1. KLi4TaO5 in P-1: LDA formation energy from the elements -2.61 eV per atom
2. hafnium telluride HfTe2 in P-3m1, two-dimensional (2D) nanosheet, 1 layer thick: MACE-MPA-0 (machine-learned potential) (remark: doubtful: it includes the strain energy of another functional's geometry) formation energy from the elements -0.84 eV per atom
3. tr3-CaSi2: PBEsol formation energy from the elements -0.42 eV per atom; vs observed: CaSi2 (C12, R-3m): formation enthalpy -151 kJ/mol (298 K)
4. niobium zirconium titanium silicide NbZr2TiSi4 in Pm: PET-OMAD-S (machine-learned potential) formation energy from the elements -0.89 eV per atom
5. Fe3Co2Ir2In in Pmmm: PBE (remark: doubtful: it includes the strain energy of another functional's geometry) formation energy from the elements 0.06 eV per atom
6. fluorite CdF2: PET-MAD-S 1.6+D3(BJ) (machine-learned potential) formation energy from the elements -2.53 eV per atom; vs observed: formation enthalpy -700 kJ/mol, or -2.42 eV/atom (298 K, thermochemical tables)
7. In2Al3Ga3As8 in C2: r2SCAN formation energy from the elements -0.48 eV per atom
8. BN in P-6m2, two-dimensional (2D) nanosheet, 1 layer thick: PET-MAD-S 1.6 (machine-learned potential) (remark: doubtful: it includes the strain energy of another functional's geometry) formation energy from the elements -1.40 eV per atom